Calculated properties

compound  symmetry  system  theory  remark  result  expt.
LiCuBr₂  Pmn2₁  (100) slab, d_slab = 6.0 Å  PBE  -  electron affinity 2.85 eV  -
Sr₂HfSnO₆  I4/m  (100) slab, d_slab = 8.7 Å  PBE  -  ionization energy 5.93 eV  -
α-molybdenum(III) chloride  -  Se_Cl defect (site 1 of 2), substituted fraction x = 1/24  r²SCAN+rVV10  -  net spin moment of the cell 1 μB; largest spin moment on one atom 1.546 μB  -
Pt₃SSe₅  Cm  atomically thin sheet, 1-layer  PBE+D3(BJ)  -  theoretical band gap 1.38 eV  -
Hf₃Si₃P₈  Imm2  Va_P⁰ defect (site 3 of 4), 28-atom simulation cell  LDA  -  mean outward shift of the defect site's first shell of neighbours -0.013 Å; largest shift of a host atom 0.870 Å  -
B₂NP  P3m1  (112̄0) slab, d_slab = 4.3 Å  HSE06  -  electron affinity 4.88 eV  -
CaCdBr4  P2/m  sheet, 2 layers  HSE06@PBE  -  ionization energy 8.15 eV  -
NiCuO₄  Imma  (110) slab, d_slab = 6.0 Å  PBEsol  -  theoretical band gap 0.00 eV  -
ZnSnO3  -  (001) film, about 12 Å thick, with Se for the outermost O  PBEsol  -  mean distance to the nearest neighbour 2.029 Å; height between the outermost atoms 11.73 Å; distance from a replaced site to the nearest atom of the rest of the film 2.582 Å  -
B1 sodium bromide  -  (001) slab, d_slab = 8.9 Å  PBE+D3  -  electron affinity 2.05 eV  NaBr (Fm-3m): electron affinity 0.4 eV (experimental parameter quoted from the review by Poole et al.)
CsVBr₃  P6₃/mmc  Va_Cs⁰ defect, 30-atom simulation cell  PBEsol  not the ground state  net spin moment of the cell 17 μB; largest spin moment on one atom 2.346 μB  -
AuInSn  P3m1  (11-20) surface, 7.5 Å film  PBE  -  work function 4.19 eV  -
GeSi2O6  C2  -  PBE  -  lattice constant a 8.803 Å; lattice constant b 4.998 Å; lattice constant c 5.572 Å; β of the conventional cell 90.65 °  -
potassium fluorohafnate  C2/c  -  PBEsol  -  mean distance from Hf to its 8 nearest neighbours 2.111 Å  -
WSSe  R3m  sheet, 2 layers  PBE+D3(BJ)  -  mean electron effective mass 0.61 m_e  -
Sn2SSe3  P3m1  neutral Se vacancy (site 1 of 3), 24-atom cell, from the pure elements  MACE-MPA-0+D3(BJ) (machine-learned potential)  -  formation energy 1.42 eV  -